| Crystal | Symmetry | Method | Cell volume per atom [A^3/atom] | measured |
|---|---|---|---|---|
| Y2BeO4 | Pnma | PBEsol | 12.8 | volume 12.98 Å³/atom (diffraction) |
| hexagonal NiSc6Te2 | P-62m | r2SCAN+rVV10 | 21.4 | - |